Within GGA-PBE, Sr2HfTiO6 (space group Amm2) (-0.8% biaxial strain in the (010) plane) is found to have an orientationally averaged effective hole mass (harmonic average) of 1.248 mₑ.
Within GGA-PBEsol, the Pt-Ni-Cu compound PtNiCu<sub>2</sub> (space group Pmm2) (remark: doubtful) is found to have a spin polarization near E<sub>F</sub> of -32.25 %.
Within MACE-MPA-0 (machine-learned potential), lutetium scandium tantalum oxide (LuScTa<sub>2</sub>O<sub>8</sub>) (space group C2) is found to have a cell volume per atom of 11.7 A^3/atom.
Within WC, the Hg-Zn-Sn compound HgZn<sub>2</sub>Sn (space group F-43m) (at 4 GPa) (remark: doubtful) is found to have an average DOS within approximately ±0.2 eV of the Fermi level of 0.358 states/eV per atom.
Experiment gives Na6ZnSn2 (C2/m) a = 10.077, b = 5.473, c = 9.316 Å (single crystal, 293 K, single-crystal X-ray diffraction, on the paper's own axes). the Na-Zn-Sn compound Na<sub>6</sub>ZnSn<sub>2</sub> (space group C2/m) (+3.6% biaxial strain in the (010) plane) was studied in GGA-PBEsol, where its a equals 10.35 Å, its length of lattice vector b equals 5.364 Å, its c-axis lattice parameter equals 9.571 Å, its D<sub>calc</sub> equals 2.784 g/cm3, its average nearest-neighbor distance equals 3.018 Å and its shortest Zn–X distance (X in the first shell) equals 2.595 Å.
Pd3NiGe4 (space group Pm) (at 2.5 GPa) was studied in r2SCAN meta-GGA, where its average DOS within approximately ±0.2 eV of the Fermi level equals 0.254 states/eV per atom.
Within GGA-PBE, Sc2Hf5ZrN2 (space group Amm2) (-1.5% biaxial strain in the (100) plane) is found to have a theoretical E<sub>g</sub> of 0.00 eV.
Within optB86b-vdW, Ga3PAs2 (space group Cmc21) (remark: doubtful: it includes the strain energy of another functional's geometry) is found to have a formation energy of -0.33 eV per atom.
Ni2Ge (space group P63/mmc) (on the lattice of Ni2Si) was studied in revPBE, where its average DOS within approximately ±0.2 eV of the Fermi level equals 0.548 states/eV per atom and its maximum site-projected spin moment equals 0.000 Bohr magnetons.
Within GGA-PBE, C14 Laves phase Fe<sub>2</sub>Nb (space group P6<sub>3</sub>/mmc) (-4.5% biaxial strain in the (0001) plane, other dimensions held) (remark: doubtful) is found to have a total magnetic moment per atom of 0.14 μ_B/atom.
Within MACE-MPA-0 (machine-learned potential), titanium vanadium oxide (TiVO<sub>4</sub>) (space group Pmn2<sub>1</sub>) (+1.5% biaxial strain in the (001) plane, other dimensions held) is found to have a strain energy per atom of 6.287 meV per atom and an average in-plane stress (σ<sub>xx</sub> + σ<sub>yy</sub>)/2 (tensile > 0) of 5.566 GPa.
Ca2TiGeN4 (space group I-4) was studied in PET-OMAD-S+D3(BJ) (machine-learned potential) (remark: doubtful: the cell's symmetry or starting geometry may have kept it from a lower structure), where its cell volume per atom equals 13.1 A^3/atom.
Within LAK, cubic perovskite KGeI<sub>3</sub> is found to have a theoretical direct band gap of 0.380 eV.
YSc3AlN5 (space group R3m) was studied in MACE-MPA-0+D3(BJ) (machine-learned potential), where its formation energy equals -1.84 eV per atom.
In experiments on KI (Fm-3m) at ambient pressure, the volume is 44.09 Å³/atom (diffraction). Within GGA-PBE, KI (space group Fm-3m) (at 6 GPa) is found to have a cell volume per atom of 34.7 A^3/atom.
wurtzite InP was studied in r2SCAN meta-GGA, where its lowest zone-center optical phonon frequency (negative if imaginary) equals 54.17 cm^-1.
tantalum niobium carbide (TaNbC<sub>2</sub>) (space group P-6) was studied in WC, where its average DOS within approximately ±0.4 eV of the Fermi level equals 0.540 states/eV per atom.
the Co-Au-Ag compound CoAu<sub>2</sub>Ag (space group I4/mmm) was studied in GGA-PBE, where its maximum site-projected spin moment equals 1.870 Bohr magnetons.
Within GGA-PBE, AlGa<sub>2</sub>PAs<sub>2</sub> (space group P3m1) (+2.4% uniaxial strain along [0001]) (remark: doubtful) is found to have a total (electronic + ionic) dielectric constant of 14.2.
Nb<sub>2</sub>Ti<sub>2</sub>CN<sub>3</sub> (space group Pmmm) was studied in GGA-PBEsol, where its cell volume per atom equals 10.1 A^3/atom.
Within GGA-PBEsol, LiInH<sub>2</sub>F<sub>2</sub> (space group R3m) (at 4 GPa) is found to have a volumetric change of -6.704 %.
Within MEAM (force field), MnFeNi2 (space group Pmmm) (remark: doubtful: it relaxed to a cell whose proportions differ from the given one's by over 8%) is found to have an incompressibility of 174 GPa.
Within GGA-PBEsol, lead tin telluride (Pb<sub>4</sub>SnTe<sub>5</sub>) (space group I4/mmm) is found to have a C<sub>13</sub> of 3.53 GPa, a C<sub>33</sub> of 121.1 GPa, a C<sub>44</sub> of 15.23 GPa, an isotropic Poisson ratio (VRH) of 0.238, a longitudinal wave velocity of the polycrystalline aggregate of 3.199 km s⁻¹ and a polycrystalline transverse sound velocity of 1.877 km s⁻¹.
A 2D slab of Si<sub>2</sub>AsP (+2% biaxial strain in its plane) was studied in GLLB-SC, where its theoretical E<sub>g</sub> equals 2.82 eV.